Computed values

## vacancy-ordered double perovskite Cs2SnBr6 in Fm-3m
optB88-vdW results
cell volume per atom: 35.4 Å^3/atom

## GaMo4S8 in F-43m, #216
PBEsol results
cell volume per atom: 17.4 Å^3/atom
lab value: volume 17.77 Å³/atom (diffraction)

## CaC2-type strontium carbide
HSE06+D3 results
cell volume per atom: 18.4 Å^3/atom
lab value: volume 19.09 Å³/atom (diffraction)

## MoPt2-type VPt2 in Immm, #71
rVV10 results
cell volume per atom: 15.1 Å^3/atom
lab value: volume 14.39 Å³/atom (diffraction)

## CdCl2 in R-3m
PBE0 results
cell volume per atom: 29.1 Å^3/atom
lab value: volume 24.94 Å³/atom (diffraction)

## CaC2-type barium carbide
vdW-DF-cx results
cell volume per atom: 22.4 Å^3/atom

## K2ReH9 (potassium nonahydridorhenate) in P-62m, #189
HSE06+D3 results
cell volume per atom: 11.2 Å^3/atom
lab value: volume 12.30 Å³/atom (diffraction)

## delafossite copper gallium oxide in R-3m, #166
PBE0 results
cell volume per atom: 11.0 Å^3/atom
lab value: volume 11.32 Å³/atom (diffraction)

## BaMn2As2 in I4/mmm
RPBE results
cell volume per atom: 23.6 Å^3/atom

## yttrium gallium garnet (Y3Ga5O12)
r2SCAN, at 300 K with vibrations results
cell volume per atom: 11.7 Å^3/atom
lab value: volume 11.55 Å³/atom (diffraction)

## RbSb in P2_12_12_1, #19
r2SCAN0 results
cell volume per atom: 42.8 Å^3/atom
lab value: volume 42.17 Å³/atom (diffraction)

## C15 ScAl2
PBE results
cell volume per atom: 18.2 Å^3/atom

## Nd3Ni13B2 in P6/mmm, #191
r2SCAN+D3 results
cell volume per atom: 12.8 Å^3/atom
lab value: volume 13.14 Å³/atom (diffraction)

## MgCu2-type lanthanum dialuminide
r2SCAN results
cell volume per atom: 22.4 Å^3/atom

## RuO2 in Pa-3
vdW-DF3-opt2 results
cell volume per atom: 9.5 Å^3/atom
lab value: RuO2 (P42/mnm): volume 10.45 Å³/atom (diffraction)

## CaO (quicklime)
HSE06 results
cell volume per atom: 13.8 Å^3/atom
lab value: volume 13.97 Å³/atom (293 K, diffraction)

## kagome Fe3Sn2 in R-3m, #166
LAK results
cell volume per atom: 17.9 Å^3/atom

## beta-pyrochlore KOs2O6
vdW-DF2 results
cell volume per atom: 15.3 Å^3/atom
lab value: volume 14.25 Å³/atom (diffraction)

## D022 TaPd3 in I4/mmm, #139
vdW-DF2 results
cell volume per atom: 16.9 Å^3/atom
lab value: volume 15.01 Å³/atom (diffraction)

## rock-salt barium oxide
revTPSS results
cell volume per atom: 21.3 Å^3/atom

## orthorhombic germanium selenide
PBE0 results
cell volume per atom: 24.2 Å^3/atom
lab value: volume 22.57 Å³/atom (diffraction)

## YCo3B2 in P6/mmm
HSE06+D3 results
cell volume per atom: 10.5 Å^3/atom
lab value: volume 11.11 Å³/atom (diffraction)

## polydymite (trinickel tetrasulfide)
revPBE+D3 results
remark: D3 may have made this false
cell volume per atom: 14.5 Å^3/atom
lab value: volume 16.05 Å³/atom (diffraction)

## Rb2Zn3(SeO3)4 in P2_1/c, #14
r2SCAN results
cell volume per atom: 17.7 Å^3/atom
lab value: volume 17.32 Å³/atom (293 K, diffraction)

## Cs2ZnGe3S8 in P2_1/c, #14
rVV10 results
remark: it relaxed far from the starting structure
cell volume per atom: 27.4 Å^3/atom
lab value: volume 27.55 Å³/atom (293 K, diffraction)

## CrCl2 in Pnnm
PBEsol results
cell volume per atom: 21.5 Å^3/atom
lab value: volume 22.88 Å³/atom (diffraction)

## pyrite cobalt disulfide
HSE06+D3 results
cell volume per atom: 14.0 Å^3/atom
lab value: volume 14.16 Å³/atom (295 K, diffraction)

## B2 HfRu in Pm-3m
HSEsol results
cell volume per atom: 16.5 Å^3/atom
lab value: volume 16.77 Å³/atom (diffraction)

## K2AgVS4 in Fddd
PBEsol results
cell volume per atom: 25.2 Å^3/atom
lab value: volume 26.18 Å³/atom (diffraction)

## 1T-titanium ditelluride
r2SCAN+rVV10 results
cell volume per atom: 27.3 Å^3/atom
lab value: volume 26.76 Å³/atom (diffraction)

## Na2CdGe2S6 in Cc
LAK results
cell volume per atom: 24.7 Å^3/atom
lab value: volume 23.99 Å³/atom (296 K, diffraction)

## Cr5Si3 in I4/mcm
vdW-DF3-opt2 results
cell volume per atom: 11.6 Å^3/atom
lab value: volume 12.18 Å³/atom (diffraction)